DFT results

Within PET-OMAD-S+D3(BJ) (machine-learned potential), ordered Hf0.8Zr0.2Se2 (No. 12) is found to have an average volume per atom of 22.5 A^3/atom.

ordered GeMgSeS0.5Te0.5 (No. 8) was studied in PBEsol, where its average volume per atom equals 21.6 A^3/atom.

Sr2OTe (No. 63) was studied in PBEsol, where its average volume per atom equals 27.5 A^3/atom.

CdHgZn3Te5 (R3m) was studied in PBEsol, where its average volume per atom equals 30.4 A^3/atom.

Within r2SCAN, CaGeO3 (No. 140) is found to have an average volume per atom of 10.4 A^3/atom. When CaGeO3 (Pnma) is measured, the volume is 10.32 Å³/atom (diffraction).

Within r2SCAN, HfNiGe2 (P4/nmm) is found to have an average volume per atom of 15.8 A^3/atom.

In6Ga2NAs7 (No. 1) was studied in PET-OMat-S (machine-learned potential), where its average volume per atom equals 23.9 A^3/atom.

Sc4Rh2Ga (No. 166) was studied in PET-MAD-S 1.6 (machine-learned potential), where its average volume per atom equals 19.1 A^3/atom.

Ba2MnN4 (No. 69) was studied in SevenNet-l3i5 (machine-learned potential), where its average volume per atom equals 16.4 A^3/atom.

Within optPBE-vdW, Ti8Ni2CuAg (No. 139) is found to have an average volume per atom of 15.6 A^3/atom.

ordered Mg0.5Zn1.5Rh (No. 11) was studied in PBEsol, where its average volume per atom equals 13.9 A^3/atom.

Ag7InSn2 (No. 12) was studied in HSE06, where its average volume per atom equals 19.5 A^3/atom.